First-principles data

Crystal & Space group & System & Theory & Remark & Calculated bandgap [eV] & experiment \\
\hline
orthorhombic ZnSiN2 & Pna21 & - & HSE & - & 4.69 & - \\
příbramite (CuSbSe2) & Pnma & (010) surface, 6.1 Å film & GGA-PBEsol & - & 0.69 & bulk CuSbSe2 (Pnma): band gap = 1.04 eV (powder, diffuse reflectance) \\
Bi4Se3 & C2/m & - & HSE & doubtful: the step to a band edge, which was taken from another method's bands, may not hold here & 0.19 & - \\
Sc2GeSiO7 & Cm & - & GW (G₀W₀@PBEsol) & - & 7.01 & - \\
Mg2Ga3AlO8 & R-3m & - & GGA-PBEsol & - & 3.48 & - \\
Bi2Te3 & R-3m & - & DFT-LDA & - & 0.18 & band gap = 0.15 eV (0 K) \\
bulk Janus 3R-MoSSe & - & two-dimensional crystal, 2 layers & HSE06@PBE & - & 1.43 & MoSSe (P3m1): band gap = 1.96 eV (film, 1 layer, 13 K, scanning tunnelling spectroscopy) \\
In6TeSe2S3 & Cm & - & r2SCAN+D4 & - & 0.96 & - \\
beta-Si3N4 & P63/m & (0001) surface, 4.4 Å film & HSE06@PBE & - & 2.68 & bulk Si3N4 (amorphous): band gap = 5.0 eV (approximate value) \\
L10 NiZn & - & (110) surface, 3.8 Å film & vdW-DF2 & - & 0.00 & - \\
Ge2Sc2Te5 & P-3m1 & - & DFT-LDA & - & 0.48 & - \\
Ge5Si & P3m1 & (11-20) surface, 4.0 Å film, hydrogen-capped & GGA-PBEsol & - & 1.83 & - \\